[r2SCAN] hexagonal BN [P-6m2] (remark: doubtful: the k-points may have missed a band edge, or a crossing of bands): me* = 0.76 m_0
[r2SCAN+rVV10] rhombohedral KNbO3, external pressure of 2 GPa: me* = 0.65 m_0
[r2SCAN] NaNCO [R3m]: me* = 0.63 m_0
[PBEsol+D3] cubic AlP, external pressure of 4 GPa: me* = 0.31 m_0
[SCAN] tetragonal MgZnO2 [P-4m2]: me* = 0.29 m_0
[PBEsol+SOC] antifluorite Rb2Se [Fm-3m]: me* = 0.31 m_0
[PBE+D4] c-BAs: me* = 0.29 m_0
[PBE] trigonal InGaP2 [P3m1]: me* = 0.07 m_0; vs lab value: InGaP2 (alloy, F-43m): electron mass = 0.092 m_e (film, optically detected cyclotron resonance)